DFT results

Compound	Symmetry	Theory	Volume per atom [Å³/atom]	experiment
Ba3SrSn2RuO10	Cmc21	r2SCAN meta-GGA	16	-
Cs2Cu2ThS4	Pnnm	HSE06 hybrid DFT	31	-
Ni3In2Sb	P-6m2, No. 187	r2SCAN meta-GGA	17	-
LiCd2AlSiP4	C2	r2SCAN meta-GGA	20	-
Cs3YRu4Si2P2	Cmcm, No. 63	r2SCAN+rVV10	33	-
SmMgSi	I4/mmm, No. 139	r2SCAN meta-GGA	23	-
Li8TlPb2BiO12	P2, No. 3	r2SCAN meta-GGA	11	-
Hf6C4S3	P3m1, No. 156	r2SCAN meta-GGA	15	-
Nb4Au2TlCN	R3m	r2SCAN meta-GGA	16	-
full-Heusler Fe2MnSi	-	OFR2	11	volume = 10.92 Å³/atom (diffraction)
Zr3Ni	Cmcm, No. 63	revTPSS	19	-
Ag2RuNbO6	C2, No. 5	r2SCAN meta-GGA	14	-
MgHfF6	R-3, No. 148	r2SCAN meta-GGA	15	-
Ba4P2S	Cc	r2SCAN+rVV10	32	-
NbFeGa2	Pbam, No. 55	r2SCAN meta-GGA	15	-
NaGeB3	Cmcm, No. 63	r2SCAN+rVV10	12	-